With PET-MAD-S 1.6 (machine-learned potential), we obtain for Si-site Ga in Ir2Si (iridium silicide) (#62) (site fraction 1/8) a substitution energy of 0.77 eV. With GAM, we obtain for the (11-20) facet of RbScTe2 (rubidium scandium telluride) (#194) (slab thickness = 10.6 Å) a CBM depth below vacuum of 2.96 eV. Calculations on SrCa2O3 (P-3m1) with PBEsol yield a frequency of the lowest Γ-point optical mode (negative values denote imaginary frequencies) of 118.5 cm-1, an average electronic part of the relative permittivity of 3.886, a mean long-wavelength refractive index of 1.971 and a signed birefringence (nε − nω) of 0.002. Calculations on the (010) facet of Ba2CaUO6 (barium calcium uranium oxide) (#14) (slab thickness = 6.1 Å) with r2SCAN yield a CBM depth below vacuum of 3.12 eV. With HSE06, we obtain for the Sc-Fe-Ga-Al compound ScFe4Ga4Al4 (#139) a density of electronic states g(E) within roughly 0.4 eV on either side of the Fermi level of 0.313 states/eV per atom, an electron spin polarization in an energy window around EF of -26.23 % and a maximum spin magnetic moment on a single atom of 2.566 μ_B. Calculations on a neutral Ga vacancy (next to 2 As, 1 P and 1 Sb) in Ga4P2AsSb (Pm) (32-atom cell, from the pure elements) with PET-OMAD-S+D3(BJ) (machine-learned potential) yield an energy of formation of 2.06 eV. Calculations on the (11-20) facet of PdNiF6 (palladium nickel fluoride) (#148) (slab thickness = 7.4 Å) with r2SCAN yield a CBM depth below vacuum of 7.66 eV. Calculations on Rb-site Ba in RbF2 (rubidium fluoride) (#139) (site fraction 1/8) with PET-MAD-S 1.6 (machine-learned potential) yield a substitution energy of -6.36 eV. With r2SCAN, we obtain for Mo-site vanadium in Mo2Ga2C (molybdenum gallium carbide) (#194) (doped with 25% vanadium) a density of electronic states g(E) within roughly 0.4 eV on either side of the Fermi level of 0.451 states/eV per atom. Calculations on Cs2MoOF5 (I4mm) with RS-DDH yield a calculated E_gap of 6.08 eV. With rev-vdW-DF2, we obtain for a neutral H interstitial defect in K2Mo3As3 (potassium molybdenum arsenide) (#187) (32-atom supercell, referenced to the pure elements) (remark: doubtful: it includes the strain energy of another functional's geometry) an energy of formation of -0.55 eV. Calculations on a neutral Ge monovacancy (next to 2 Ge and 2 Sn) in Sn4SiGe3 (#25) (supercell size: 32 atoms) with r2SCAN yield a density of electronic states g(E) within roughly 0.4 eV on either side of the Fermi level of 0.214 states/eV per atom. With HSE06, we obtain for the neutral Sn self-interstitial in Y-Pt-Sn compound Y3Pt12Sn (#123) (supercell size: 32 atoms) a density of electronic states g(E) within roughly 0.4 eV on either side of the Fermi level of 0.303 states/eV per atom. With r2SCAN, we obtain for a neutral Pd monovacancy (next to 2 Au, 2 Fe and 8 Pd) in Fe-Pd-Au compound Fe2Pd6Au (#69) (27-atom supercell, referenced to the pure elements) an energy of formation of 1.34 eV. With HSE06, we obtain for a (001) surface slab of Fe-Co compound Fe3Co4 (approx. thickness: 10 Å, orientation: {100} (parent cubic basis)) a magnetization M of 2.29 μB per atom. When undoped CdHgC4N4S4 (I-4) is measured, the band gap is 3.27 eV. With DD-RSH-CAM, we obtain for S-site P in CdHgC4N4S4 (#82) (doped with 12.5% phosphorus) (remark: doubtful) a calculated widest gap in the density of states around EF of 3.226 eV. Calculations on the (100) facet of IrB (iridium boride) (#129) (slab thickness = 8.5 Å) with HISS (remark: doubtful: it includes the strain energy of another functional's geometry) yield a surface energy per unit area of 2.82 J/m². Calculations on the (0001) facet of Fr3As (francium arsenide) (#194) (slab thickness = 5.7 Å) with PET-MAD-S 1.6 (machine-learned potential) yield a surface energy per unit area of 0.20 J/m². With HSE06, we obtain for the Rh-Pt compound RhPt3 (#221) a calculated E_gap of 0.00 eV. With PBEsol, we obtain for a (100) film of ThPd2Ge2 (about 8 Å thick, with Si for the outermost Ge) a WF of 4.22 eV. With PBEsol, we obtain for Y8CoCu3S4 (Cm) a density of electronic states g(E) within roughly 0.4 eV on either side of the Fermi level of 0.637 states/eV per atom and a mixing enthalpy with respect to Cmcm Y2CuS and Cmcm Y2CoS of 6.089 meV atom⁻¹. With PBEsol, we obtain for a neutral Ni monovacancy (site 4 of 4) in Fe-Ni-Zn compound Fe2Ni9Zn (#123) (supercell size: 48 atoms) an average nearest-neighbor outward relaxation at the defect site of -0.028 Å and a displacement d_max of the most displaced host atom of 0.077 Å. With HSE06+D3(BJ), we obtain for Te-site Sb (site 2 of 2) in Pt2SSe2Te (#6) (site fraction 1/4) a substitution energy of -0.03 eV. Calculations on Fe substituting for Zr in 1T-ZrTe2 (P-3m1) (1 in 9) with r2SCAN yield a density of electronic states g(E) within roughly 0.4 eV on either side of the Fermi level of 0.311 states/eV per atom, an electron spin polarization in an energy window around EF of 2.60 %, a net magnetic moment of the simulation cell (spin only) of 4.393 μ_B and a maximum spin magnetic moment on a single atom of 3.602 μ_B. With PBEsol, we obtain for the (100) facet of Ca-Ga-Al compound CaGa2Al2 (#129) (slab thickness = 6.4 Å) a WF of 4.10 eV. With MS-PBEl, we obtain for Na-site Cd in NaNbO3 (sodium niobium oxide) (#161) (site fraction 1/8) (remark: doubtful) a net magnetic moment of the simulation cell (spin only) of 0.332 μ_B and a maximum spin magnetic moment on a single atom of 0.084 μ_B. With r2SCAN+D3(BJ)-ATM, we obtain for a neutral O interstitial defect in In4Ga4Se7Te (#6) (32-atom supercell, referenced to the pure elements) an energy of formation of -2.32 eV. Calculations on Zn-site Ag (next to 4 S) in Zn6S5Se (#21) (site fraction 1/12) with PBEsol (remark: doubtful) yield a net magnetic moment of the simulation cell (spin only) of 0.130 μ_B and a maximum spin magnetic moment on a single atom of 0.024 μ_B. Calculations on Tl4SSe (010) (#12) (slab thickness = 6.5 Å) with r2SCAN yield a CBM depth below vacuum of 3.28 eV. Calculations on Ag3AuHg2O8 (P-1) with optB88-vdW yield a calculated E_gap of 0.68 eV. With PBEsol, we obtain for Ta-site Ru (3-fold site) in Ba5Ta4O15 (barium tantalum oxide) (#164) (site fraction 1/4) a net magnetic moment of the simulation cell (spin only) of 3 μ_B and a maximum spin magnetic moment on a single atom of 1.408 μ_B. Calculations on Zr-site La (site 1 of 4) in Zr5Te6 (zirconium telluride) (#164) (site fraction 1/15) with r2SCAN yield a substitution energy of -0.64 eV.